Computed values

[WC] AlV₅ (P4/mmm): theoretical VBM–CBM gap = 0.0 eV
[HSE06 hybrid DFT] ZnMg₃O₄ (Pm3̄m), +2% biaxial strain in the (001) plane: theoretical VBM–CBM gap = 3.8 eV
[r2SCAN meta-GGA] CuAgBaAs₂ (I4̄m2): density ρ = 6.928 g cm⁻³, ⟨d_NN⟩ = 2.795 Å, a = 4.486 Å, lattice parameter c = 10.93 Å, mean distance d_avg of the 4 nearest atoms from the Ag site = 2.632 Å
[DFT (PBEsol)] ZnNiAgLa (R3m): elastic stiffness coefficient c13 = 60.42 GPa, elastic stiffness coefficient c33 = 101.7 GPa, elastic stiffness coefficient c44 = 25.66 GPa, directionally averaged bare plasma frequency = 4.463 eV, basal-plane Drude plasma energy ħω_p = 5.007 eV, Drude ħω_p (c-axis component) = 3.102 eV
[DFT (PBEsol)] AgCuSi₂N₂O₂ (Pm): hole effective mass m_h* harmonically averaged over directions = 0.642 m₀
[r2SCAN+D3(BJ)] AgNCO (Cmcm), -1% biaxial strain in the (100) plane: softest optical mode frequency at q = 0 (negative if unstable) = 14.74 1/cm
[TM] cubic CABB: theoretical minimum direct band gap = 2.490 eV; vs experiment: Cs2AgBiBr6 (Fm-3m): smallest direct gap = 2.5 eV (film, optical absorption)
[HSE06 hybrid DFT] Cd₂GeS₄ (I4̄): theoretical VBM–CBM gap = 2.8 eV
[HSE06 hybrid DFT] HfZr3Ag8 (Immm): V/N = 19 Å³/atom
[r2SCAN meta-GGA] Pb₂SeTe (P4/nmm), +2.4% biaxial strain in the (001) plane (remark: without LO-TO splitting): highest-frequency Γ mode without LO–TO splitting = 126 1/cm
[PET-MAD-S 1.6 (machine-learned potential)] AuSr₂P (R3m): V/N = 32 Å³/atom
[DFT (PBEsol)] Ca₃AsF₃ (P2₁/m) (remark: doubtful): ⟨ε_∞⟩ = 4.370, direction-averaged n(0) = 2.091
[DFT (PBEsol)] AlZrAu₂ (P4/mmm): ρ_ph(300 K) in the ab plane = 15.73 μΩ cm, c-axis ρ_e-ph at 300 K = 27.56 μΩ cm, e-ph coupling constant = 0.603, electron mean free path λ (300 K) = 5.667 nm
[PET-OMat-S (machine-learned potential)] MgCd3Hg2Se2Te4 (P1): E_f = -0.5 eV per atom
[MACE-MPA-0+D3(BJ) (machine-learned potential)] Y₃LaBa₃O₉ (R3): V/N = 18 Å³/atom
[r2SCAN meta-GGA] AlNiRhTi (F4̄3m): E_f = -0.8 eV per atom
[WC] K₂CsBr₃ (P3̄m1): hole effective mass m_h* harmonically averaged over directions = 1.384 m₀
[PBEsol+DMFT] TiHfC₂ (Pmmn): largest persistent d-electron local moment in the paramagnet = 0.044 μB, instantaneous d-shell moment (maximum over sites) = 1.475 μB, quasiparticle mass enhancement 1/Z = 1.022
[MACE-MPA-0 (machine-learned potential)] Y2Ir2Cu (Immm), -4.5% uniaxial strain along [010], other dimensions held: strain energy = 24.09 meV per atom, uniaxial stress σ (positive in tension) = -9.476 GPa
[DFT (PBEsol)] SnMnBa (P4/nmm): compression modulus = 34 GPa
[DFT (PBEsol)] Zn₂AgMg (P4/mmm), on the lattice of MgPdZn2: softest optical mode frequency at q = 0 (negative if unstable) = 121.2 1/cm
[r2SCAN0+SOC] SrRbCsSe₂O₈ (R3m) (remark: doubtful: the cell and its end members may not have kept one structure): formation energy referenced to the R3̄m phases of Rb₂SrSe₂O₈ and Cs₂SrSe₂O₈ = 4.339 meV per atom
[DFT-LDA] caesium hafnium iodide (Cs₂HfI₆) (Fm3̄m): V/N = 39 Å³/atom; vs experiment: volume = 43.46 Å³/atom (diffraction)
[r2SCAN meta-GGA] Ag₄EuSb₂ (R3̄m): E_f = -0.4 eV per atom
[DFT (PBEsol)] Ba2TiSnO6 (Fm-3m), at 6 GPa (remark: without LO-TO splitting): highest-frequency Γ mode without LO–TO splitting = 794 1/cm
[r2SCAN meta-GGA] CuSr₆N (C2/m): softest optical mode frequency at q = 0 (negative if unstable) = 51.37 1/cm
[optB88-vdW] NiAs-type CuSn (P6₃/mmc): average DOS within approximately ±0.2 eV of the Fermi level = 0.334 states/eV per atom, ⟨v_F⟩ = 11.15 10⁵ m/s
[PBEsol+D3(BJ)] In₄SSe₃Te₂ (R3m), on the lattice of Sb4SSe3Te2: average DOS within approximately ±0.2 eV of the Fermi level = 0.231 states/eV per atom
[GFN1-xTB (tight binding)] Al₂GaP₃ (C222₁): V/N = 22 Å³/atom
[DFT (PBEsol)] Ge3Si (P-4m2), at 4 GPa: softest optical mode frequency at q = 0 (negative if unstable) = 70.93 1/cm
[HSE06 hybrid DFT] NbScLaNaO₆ (R3): E_f = -3.1 eV per atom
[HSE06+D3] 3R-tungsten disulphide (R3m), -0.8% uniaxial strain along [1-100]: softest optical mode frequency at q = 0 (negative if unstable) = 309.8 1/cm